{"compound": "C52H32N6", "space_group": "P-1, #2", "method": "HSE06+D3", "calculated bandgap energy [eV]": 2.36}
{"compound": "intermetallic Hf7Co6", "space_group": "R-3m, #166", "method": "DFT-PBEsol", "calculated bandgap energy [eV]": 0.00}
{"compound": "intermetallic CsNaHgBi", "space_group": "R3m, #160", "method": "DFT-r2SCAN", "calculated bandgap energy [eV]": 0.00}
{"compound": "intermetallic PtCo4Ni3", "space_group": "Pmm2, #25", "system": "biaxial ε_∥ = +1%, (010) plane", "method": "HISS", "calculated bandgap energy [eV]": 0.00}
{"compound": "cesium copper tin telluride (Cs2Cu2SnTe4)", "space_group": "C222, #21", "method": "rSCAN", "calculated bandgap energy [eV]": 0.28}
{"compound": "tantalum molybdenum nitride (TaMoN2)", "space_group": "Pmm2, #25", "system": "Pmm2 ordering, 17% unlike pairs", "method": "HISS", "calculated bandgap energy [eV]": 0.00}
{"compound": "Hg2Cd3Se4Te", "space_group": "Imm2, #44", "system": "under biaxial strain of +2% in the (100) plane, other dimensions fixed", "method": "DFT-PBEsol", "calculated bandgap energy [eV]": 0.00}
{"compound": "HfZrVN2", "space_group": "Cm", "system": "on the lattice of HfZrTiN2", "method": "DFT-r2SCAN", "calculated bandgap energy [eV]": 0.00}
{"compound": "C16H12N2O8PtS4", "space_group": "P-1", "system": "at 6 GPa", "method": "DFT (LDA)", "calculated bandgap energy [eV]": 0.86}
{"compound": "Y2AuCu", "space_group": "Pmc21", "system": "on the lattice of La2AuCu", "method": "HSEsol", "calculated bandgap energy [eV]": 0.00}
{"compound": "intermetallic TiNbCo2Cu", "space_group": "Ama2, #40", "method": "DFT-PBEsol", "calculated bandgap energy [eV]": 0.00}
{"compound": "strontium copper oxide (SrCu2O2)", "space_group": "I41/amd, #141", "measured": "band gap = 3.3 eV", "method": "GW (G0W0@r2SCAN)", "calculated bandgap energy [eV]": 2.70}
{"compound": "intermetallic TiCr2", "space_group": "Fd-3m, #227", "system": "+1.2% [111] uniaxial strain", "method": "DFT-PBEsol", "calculated bandgap energy [eV]": 0.00}
{"compound": "Pb7STe6", "space_group": "C2/m, #12", "method": "AM05", "calculated bandgap energy [eV]": 0.67}
{"compound": "Hf2ZrVMn2Si4", "space_group": "Cm, #8", "system": "+2.4% [010] uniaxial strain", "method": "DFT-HSE06", "calculated bandgap energy [eV]": 0.00}
{"compound": "C2H6N4Se2", "space_group": "P21/c, #14", "method": "RS-DDH", "calculated bandgap energy [eV]": 2.96}
{"compound": "intermetallic CrRh4RuAl2", "space_group": "P4/mmm, #123", "method": "DFT-PBEsol", "calculated bandgap energy [eV]": 0.00}
{"compound": "NbSn2S5Se", "space_group": "P3m1, #156", "system": "-1.5% [11-20] uniaxial strain", "method": "TM", "calculated bandgap energy [eV]": 0.00}
{"compound": "palladium niobium sulfide (PdNb2S6)", "space_group": "C2/m, #12", "system": "+2% axial strain along [010] at fixed cross-section", "method": "rev-vdW-DF2", "calculated bandgap energy [eV]": 0.00}
{"compound": "RhCu2Al4", "space_group": "C2/m", "method": "DFT-PBEsol", "calculated bandgap energy [eV]": 0.00}
{"compound": "TaW3Se8", "space_group": "Imm2", "system": "+1.5% uniaxial strain along [100]", "method": "r2SCAN+rVV10", "calculated bandgap energy [eV]": 0.00}
{"compound": "intermetallic Ti3VCo4", "space_group": "P4/mmm, #123", "method": "optPBE-vdW", "calculated bandgap energy [eV]": 0.00}
{"compound": "copper indium tin antimonide (Cu4In2SnSb)", "space_group": "Pm, #6", "method": "HSEsol", "calculated bandgap energy [eV]": 0.00}
{"compound": "RbCrSe2", "space_group": "R-3m", "system": "spins 90° spiral", "method": "DFT-HSE06", "calculated bandgap energy [eV]": 2.04}
{"compound": "intermetallic BaCaPb", "space_group": "P4/nmm, #129", "method": "GW (G0W0@r2SCAN)", "calculated bandgap energy [eV]": 0.77}
{"compound": "Hf2Pd2SiGe3", "space_group": "Amm2, #38", "method": "DFT-HSE06", "calculated bandgap energy [eV]": 0.00}
{"compound": "Hf2PtS4Te2", "space_group": "P3m1, #156", "method": "HSEsol", "calculated bandgap energy [eV]": 0.00}
{"compound": "Pt2ZrS3Te3", "space_group": "P3m1, #156", "system": "fixed Hf2ZrS3Te3 cell", "method": "SG4", "calculated bandgap energy [eV]": 0.00}
{"compound": "SiSn", "space_group": "F-43m, #216", "method": "SCAN0", "calculated bandgap energy [eV]": 1.83}
{"compound": "tungstia", "space_group": "P21/c, #14", "measured": "WO3 (monoclinic I (γ), P21/c): band gap = 2.71 eV (quasi-cubic-like crystals, nearly equal {002}, {200}, {020} facets)", "method": "DFT-PBEsol", "calculated bandgap energy [eV]": 1.48}
{"compound": "Al4N2PSb", "space_group": "Amm2", "method": "DFT-HSE06", "calculated bandgap energy [eV]": 0.00}
{"compound": "ZrTi3Se12", "space_group": "Cm", "system": "+1% uniaxial strain along [100], other dimensions held", "method": "rev-vdW-DF2", "calculated bandgap energy [eV]": 0.00}